C3 N1 V4 in Pm-3m, no. 221 by GFN1-xTB (tight binding) → volume 8.7 Å³ per atom
ZnSnO3 in R32 by DFT (PBE) → volume 11.9 Å³ per atom
S1 Te1 Zn2 in R3m, no. 160, +1.5% uniaxial strain along [0001] by Stillinger-Weber (force field) → volume 24.5 Å³ per atom
Co1 Mn1 Ni6 in C2/m, no. 12, -1% biaxial strain in the (001) plane by MEAM (force field) → volume 11.0 Å³ per atom
As1 In4 P2 Sb1 in P-42m, no. 111 by r2SCAN meta-GGA → volume 28.6 Å³ per atom
As1 In2 P1 in R3m, no. 160, +3% biaxial strain in the (0001) plane by DFT (PBEsol) → volume 27.9 Å³ per atom
As1 Ba1 Ge1 Ni2 in C2/m, no. 12, -1% uniaxial strain along [010] by DFT (PBEsol) → volume 19.5 Å³ per atom
As2 Ga8 P3 Sb3 in Pm, no. 6, +1.2% biaxial strain in the (100) plane by DFT (PBE) → volume 25.3 Å³ per atom
Al1 Au1 Ga1 in F-43m, no. 216, +4.5% biaxial strain in the (001) plane by revPBE → volume 19.9 Å³ per atom
Ga5 In2 P7 in R3m, no. 160, +1.5% uniaxial strain along [1-100] by GFN1-xTB (tight binding) → volume 23.4 Å³ per atom
Eu1 Pb1 S2 in R-3m, no. 166 by SevenNet-0 (machine-learned potential) → volume 26.9 Å³ per atom
Co2 Ir1 Ru1 in C2/m, no. 12 by DFT (PBE) → volume 12.6 Å³ per atom
hexagonal close-packed lutecium by MS2 → volume 27.6 Å³ per atom [expt.: volume 29.50 Å³/atom (diffraction)]
Nb6BiSb in Pm-3, -1.5% biaxial strain in the (001) plane by PET-OMAD-S (machine-learned potential) → volume 18.0 Å³ per atom
V4RuNi2Ge8 in P-4m2 by DFT (PBE) → volume 14.9 Å³ per atom
As3 In4 P1 in Cm, no. 8 by PBE+D3(BJ) → volume 27.8 Å³ per atom
Ge3 Hf1 Sr1 Zn6 in P-6, no. 174 by PET-OMat-S (machine-learned potential) → volume 18.5 Å³ per atom
Ge1 Si1 in I-4m2, no. 119 by MACE-MPA-0 (machine-learned potential) → volume 21.7 Å³ per atom
CoAl in Cm, +1% biaxial strain in the (010) plane by SevenNet-0 (machine-learned potential) → volume 12.3 Å³ per atom
Co3 Cu3 Ni4 in P3m1, no. 156 by r2SCAN meta-GGA → volume 10.8 Å³ per atom
Ba1 Ta1 Te3 in P63/mmc, no. 194 by DFT (PBEsol) → volume 31.1 Å³ per atom
C2 Si1 Ti1 in P63mc, no. 186 by DFT (PBE) → volume 11.8 Å³ per atom
Hf1 N6 Nb2 Ru3 in P3m1, no. 156 by DFT (PBEsol) → volume 10.3 Å³ per atom
wurtzite zinc telluride in P63mc, no. 186 by DFT-LDA → volume 26.7 Å³ per atom [expt.: volume 27.59 Å³/atom (diffraction)]